Within r²SCAN+rVV10, AgAs$_3$Sn$_2$ (Cc, No. 9) is found to have a ΔH$_f$ of -0.03 eV atom⁻¹.
FeOCl-type INZr was studied in r²SCAN+rVV10, where its ΔH$_f$ equals -1.67 eV atom⁻¹.
Sr2FeAl3O8 (P21) was studied in r²SCAN, where its ΔH$_f$ equals -3.00 eV atom⁻¹.
Within r²SCAN, AsMo$_2$S$_2$ (P2$_1$/m, No. 11) is found to have a ΔH$_f$ of -0.67 eV atom⁻¹.
In the lab, O5Sb2 (C2/c) shows a formation enthalpy of -971.9 kJ/mol (298 K). Within r²SCAN, O$_5$Sb$_2$ (C2/c, No. 15) is found to have a ΔH$_f$ of -1.42 eV atom⁻¹.
MgMn$_8$O$_{30}$Si$_{10}$ (P1, No. 1) was studied in r²SCAN, where its ΔH$_f$ equals -2.63 eV atom⁻¹.
Within r²SCAN, Co$_2$Zr$_3$ (C2/m, No. 12) is found to have a ΔH$_f$ of -0.19 eV atom⁻¹.
In experiments on Si3N4 (P63/m), the formation enthalpy is -828 kJ/mol (powder, 298.15 K, fluorine combustion calorimetry). Within HSE06, β-Si3N4 (P63/m) is found to have a ΔH$_f$ of -1.19 eV atom⁻¹.